Sb1 Se1 Te1 Tl1 (Cm) / r2SCAN+rVV10 / ΔH<sub>f</sub>: -0.30 eV/atom
Ag1 O4 P1 Rb1 (Pccm) / DFT-r2SCAN / ΔH<sub>f</sub>: -1.77 eV/atom
HfGeTe3 (R-3) / r2SCAN+rVV10 / ΔH<sub>f</sub>: -0.48 eV/atom
cobalt osmium oxide (CoOsO<sub>4</sub>) (Cmmm) / DFT-r2SCAN / ΔH<sub>f</sub>: -1.21 eV/atom
cesium germanide (Cs<sub>4</sub>Ge<sub>9</sub>) (I4mm) / DFT-r2SCAN / ΔH<sub>f</sub>: -0.22 eV/atom
double perovskite La<sub>2</sub>ZnRhO<sub>6</sub> / DFT-r2SCAN / ΔH<sub>f</sub>: -2.50 eV/atom
vanadium nickel boride (V<sub>2</sub>Ni<sub>21</sub>B<sub>6</sub>) (Fm-3m) / DFT-r2SCAN / ΔH<sub>f</sub>: -0.27 eV/atom
barium phosphide (BaP<sub>3</sub>) (C2/m) / r2SCAN+rVV10 / ΔH<sub>f</sub>: -0.78 eV/atom
lithium iron arsenide (LiFeAs) (P6<sub>3</sub>mc) / DFT-r2SCAN / ΔH<sub>f</sub>: -0.26 eV/atom
β-Ag<sub>3</sub>VO<sub>4</sub> / DFT-PBE / ΔH<sub>f</sub>: -1.08 eV/atom
manganese copper antimonide (Mn<sub>5</sub>Cu<sub>8</sub>Sb) (Cmmm) / r2SCAN+rVV10 / ΔH<sub>f</sub>: -0.01 eV/atom
Al2 Se1 Te2 (Imm2) / HSEsol / ΔH<sub>f</sub>: -0.68 eV/atom
rhombohedral Ni2ScRuO6 (R3) / r2SCAN+U / ΔH<sub>f</sub>: -1.89 eV/atom
rubidium barium copper carbide (RbBa<sub>2</sub>CuC<sub>6</sub>) (P-6m2) / DFT-HSE06 / ΔH<sub>f</sub>: 0.25 eV/atom
rubidium chromium oxide (RbCr<sub>3</sub>O<sub>8</sub>) (P-3) / r2SCAN+U / ΔH<sub>f</sub>: -1.95 eV/atom
rubidium indium gallium fluoride (Rb<sub>2</sub>InGaF<sub>6</sub>) (Fm-3m) / DFT-r2SCAN / ΔH<sub>f</sub>: -2.77 eV/atom
cesium lead fluoride (Cs<sub>5</sub>Pb<sub>3</sub>F<sub>15</sub>) (P6<sub>3</sub>mc) / r2SCAN+rVV10 / ΔH<sub>f</sub>: -2.67 eV/atom
cesium gallium hydride (Cs<sub>2</sub>GaH<sub>3</sub>) (P6<sub>3</sub>mc) / HSEsol / ΔH<sub>f</sub>: -0.24 eV/atom
Pb2PoBr2 (R-3m) / rev-vdW-DF2 / ΔH<sub>f</sub>: -0.62 eV/atom
Zr3ZnN (Cmcm) / DFT-r2SCAN / ΔH<sub>f</sub>: -1.01 eV/atom
protactinium oxide (PaO<sub>3</sub>) (R-3m) / DFT-r2SCAN / ΔH<sub>f</sub>: -2.81 eV/atom
cesium sodium magnesium iodide (CsNaMgI<sub>4</sub>) (I-4) / DFT-r2SCAN / ΔH<sub>f</sub>: -1.45 eV/atom
cubic HgTe / DFT (LDA) / ΔH<sub>f</sub>: -0.13 eV/atom [experimental value: formation enthalpy = -33.9 kJ/mol (298 K)]
orthorhombic Ir4ZnB3 (Amm2) / DFT-PBE / ΔH<sub>f</sub>: -0.26 eV/atom
Li5GaS4 (P21/m) / DFT-PBE / ΔH<sub>f</sub>: -1.21 eV/atom
intermetallic TiNbCo<sub>2</sub>Sn<sub>2</sub> (P-4m2) / DFT-PBEsol / ΔH<sub>f</sub>: -0.35 eV/atom
magnesium sulfide (MgS) (P-6m2) / r2SCAN+rVV10 / ΔH<sub>f</sub>: -1.64 eV/atom [experimental value: MgS (Fm-3m): formation enthalpy = -84.39 kcal/mol (298 K)]
As1 Cl3 Sr3 (Pm-3m) / DFT-PBE / ΔH<sub>f</sub>: -2.08 eV/atom
Fe3VO6 (C2/m) / r2SCAN+U / ΔH<sub>f</sub>: -1.87 eV/atom
thallium silver sulfide (TlAgS) (Pnma) / optB86b-vdW / ΔH<sub>f</sub>: -0.22 eV/atom [experimental value: formation enthalpy = -72.91 kJ/mol, or -0.2519 eV/atom (298 K, EMF)]
Fe2 Ge1 O4 (Fd-3m) / r2SCAN+U / ΔH<sub>f</sub>: -1.72 eV/atom
Ba3 O3 Si1 (P4<sub>2</sub>/mcm) / DFT-r2SCAN / ΔH<sub>f</sub>: -2.48 eV/atom